First-principles data

At the DFT (LDA) level, PbSiGe2 in No. 115 shows a formation energy of 0.21 eV/atom.
At the DFT-HSE06 level, an isolated sheet of platinum diselenide (PtSe2) (+1.2% biaxial strain in its plane) shows an electron affinity of 4.34 eV.
According to MACE-MPA-0 (machine-learned potential), Hf2ZrTi2N5 in No. 44 (+1.6% biaxial strain in the (100) plane) has an energy relative to the unstrained cell of 7.987 meV/atom and a mean in-plane stress, positive in tension of 7.082 GPa.
According to DFT-PBE, willemite-II silicon nitride in No. 220 has a volume of 9.8 Å³/atom. As measured, Si3N4 (P63/m) has a volume of 10.39 Å³/atom (150 K, diffraction).
According to WC, a sheet of TeI (-0.75% biaxial strain in its plane) has a calculated band gap of 0.74 eV.
At the SevenNet-0 (machine-learned potential) level, Pd2NiSn in No. 59 shows a volume of 15.5 Å³/atom.
According to DFT-PBE, Ti4NiP in No. 124 (remark: doubtful: it includes the strain energy of another functional's geometry) has a formation energy of -0.61 eV/atom.
At the DFT (LDA) level, SnCd4S4Se in No. 160 (on the lattice of SnGe4S4Se) shows a density of states within about 0.2 eV of the Fermi level of 0.123 states/eV per atom.
At the DFT-PBEsol level, Zr3HfO8 in No. 115 (+2% biaxial strain in the (001) plane) shows an electron effective mass of 0.77 m_e.
According to DFT-PBE, silica (SiO2) in No. 179 has a volume of 18.4 Å³/atom. When SiO2 (P3221) is measured, the volume is 12.56 Å³/atom (diffraction).
According to DFT (LDA), tungsten trisulfide (WS3) in No. 221 has a density of states within about 0.2 eV of the Fermi level of 0.616 states/eV per atom and a mean Fermi velocity of 5.748 10⁵ m/s.
According to HSE06@PBE, Mo4SSeTe6 in No. 6 (+1.5% uniaxial strain along [010], other dimensions held) has a calculated band gap of 1.07 eV.
At the DFT-PBEsol level, HfZr3Si4 in Pm shows a mean distance from the Zr site to its 7 nearest neighbours of 2.762 Å.
At the revPBE+D3(BJ) level, zinc-blende cadmium sulfide shows a bulk modulus of 60 GPa. In experiments on CdS (wurtzite, P63mc), the bulk modulus is 62 GPa (298 K).
At the vdW-DF level, ZrNb in P21/m shows a density of states within about 0.2 eV of the Fermi level of 1.563 states/eV per atom and a mean Fermi velocity of 2.900 10⁵ m/s.
At the LAK level, TaMo in Cmmm (+3.6% shear strain between [100] and [010]) shows a density of states within about 0.2 eV of the Fermi level of 0.741 states/eV per atom, a mean Fermi velocity of 6.276 10⁵ m/s, an energy relative to the unstrained cell of 2.118 meV/atom and a shear stress of 1.215 GPa.
At the DFT-r2SCAN level, CuGaO2 in Cmc21 shows a calculated band gap of 0.00 eV. In experiments on CuGaO2 (phase not stated), the optical gap is 3.6 eV (direct absorption edge, at F and L points).
According to PBE+D3(BJ), V2SSe3 in No. 156 (on the lattice of Mo2SSe3) has a density of states within about 0.2 eV of the Fermi level of 0.378 states/eV per atom, a spin polarisation near the Fermi level of -17.85 % and a largest spin moment on one atom of 0.824 μB.
According to DFT-PBEsol, ZrSiC2 in No. 186 (-3% biaxial strain in the (0001) plane) has a calculated smallest direct gap of 0.749 eV.
At the DFT-r2SCAN level, TaOTe in No. 65 shows a density of states within about 0.2 eV of the Fermi level of 0.533 states/eV per atom.
At the GFN1-xTB (tight binding) level, SnGe9Si6 in No. 156 (+1% uniaxial strain along [0001], other dimensions held) (remark: doubtful: so small a gap may close between the k-points) shows a calculated band gap of 0.03 eV.
According to DFT-PBEsol, Co11Pd3 in No. 156 (+1.2% biaxial strain in the (0001) plane) has a strain normal to the (0001) plane of -0.759 %.
At the GLLB-SC level, rock-salt NaCl in Fm-3m (-1.5% uniaxial strain along [111]) shows a calculated smallest direct gap of 9.466 eV. Experimentally, unstrained NaCl (Fm-3m) has a band gap of 8.75 eV (at an uncertain temperature).
According to WC, a sheet of Hf2TiSnS8 has an ionization potential of 6.30 eV.
According to WC, w-boron arsenide has a volume of 13.7 Å³/atom. As measured, BAs (F-43m) has a volume of 13.63 Å³/atom (diffraction).
According to PBE+D3(BJ), AlBNP in R3m has a formation energy of -0.82 eV/atom.
At the DFT-PBEsol level, ZrNbO4 in No. 115 (-0.75% biaxial strain in the (001) plane) shows a volume of 10.6 Å³/atom.
At the DFT-PBEsol level, Ti3VSi4 in No. 47 shows a formation energy of -0.55 eV/atom.
At the DFT (LDA) level, Mg7SeSTe5 in No. 8 shows a hole mass (harmonic mean over directions) of 0.668 m_e.
At the DFT-r2SCAN level, AgCuPdSn in No. 160 (at 3 GPa) shows a volume of 15.9 Å³/atom.
At the GW (G₀W₀@PBE) level, Ga2S2Se in No. 44 (+1.2% biaxial strain in the (100) plane) shows a calculated band gap of 1.58 eV.
According to PBE+U, GdIrGe in No. 62 has a lattice constant a of 6.997 Å, a lattice constant b of 4.381 Å and a lattice constant c of 7.611 Å.